Simulation summary

RuCoNiAl (F-43m, #216) by GGA-PBE -> magnetic moment 0.48 μB/atom
Cr2AsSb (Pmn21), (100) surface, 5.5 Å film by GGA-PBEsol -> magnetic moment 1.46 μB/atom
RhCo (R-3m, #166) by r²SCAN -> magnetic moment 1.42 μB/atom
Fe3Sn (P63/mmc, #194), (0001) slab, 4.3 Å film by r²SCAN -> magnetic moment 2.05 μB/atom
Heusler Ni2MnSn by GGA-PBE -> magnetic moment 1.02 μB/atom [experiment: saturation moment per atom 0.97 μB (low-temperature magnetization)]
Mn2CoNi (P4/mmm, #123), (110) slab, 6.1 Å film by GGA-PBEsol -> magnetic moment 2.04 μB/atom
cobalt monoboride (CoB), (010) surface slab, about 11 Å thick, with Al for the outermost B by RPBE -> magnetic moment 0.09 μB/atom
L11 NiCu (R-3m), (10-10) surface, 4.3 Å film by GGA-PBEsol (remark: doubtful) -> magnetic moment 0.21 μB/atom
CoCrS2Br2 (Pmm2, #25), free-standing 2D crystal, 1 layer by LDA -> magnetic moment 0.49 μB/atom
Li4Mn3FeAs4O16 (Pm, #6) by HSE (remark: not the ground state) -> magnetic moment 0.68 μB/atom
CoAg (P-6m2, #187), (11-20) slab, 8.0 Å film by WC -> magnetic moment 0.84 μB/atom
MgCr2Se4 (Fd-3m, #227) by LAK -> magnetic moment 0.86 μB/atom